LuScC3N6 [Cm] by TASK => strong-absorption edge at α = 10 × 10⁴ cm⁻¹ 4.086 eV, reflectance R at λ = 589 nm 14.24 %, index of refraction n for 589 nm light 2.212, absorption index k at 589 nm 0.000, index of refraction n for 193 nm light 2.047, absorption index k at 193 nm 1.023
Y3Ni2ZnAl3 [#189] by SevenNet-0 (machine-learned potential) => bulk modulus 82 GPa
CoIr3 [Pm-3m] by MS2 => mean atomic volume 13.1 Å3/atom
Fe3Pt2PdNi6 [Pmm2] by HSE12s (remark: doubtful: the cell isn't fully relaxed) => net magnetization 1.41 μB/atom
Ag2Co5Cu [#65] by DFT-LDA => ΔHf 0.38 eV per atom
SrPd2Pb2 [#129] by HISS => density of electronic states g(E) within roughly 0.2 eV on either side of the Fermi level 0.429 states/eV per atom
LuCuCdAs2 [#156] by PET-MAD-S 1.6 (machine-learned potential) => ΔHf -0.71 eV per atom
C18H16N2O4 [P-1], at 3 GPa by PET-OMat-S+D3(BJ) (machine-learned potential) => mean atomic volume 8.1 Å3/atom; vs measured: C18H16N2O4 (P-1) at ambient pressure: volume = 9.92 Å³/atom (293 K, diffraction)
NbWMn4 [#164], (0001) plane strained biaxially by +1% by r²SCAN => mean atomic volume 12.7 Å3/atom
Hf2PdN [#63] by BEEF-vdW => mean atomic volume 15.2 Å3/atom
Cr2Co8In5Ga [I4/mmm] by r²SCAN => density of electronic states g(E) within roughly 0.4 eV on either side of the Fermi level 0.779 states/eV per atom, spin polarization ratio near the Fermi energy -6.80 %, maximum spin magnetic moment on a single atom 1.853 μ_B
Ge2BiSbTe5 [P1] by HSEsol => theoretical min. direct gap 0.443 eV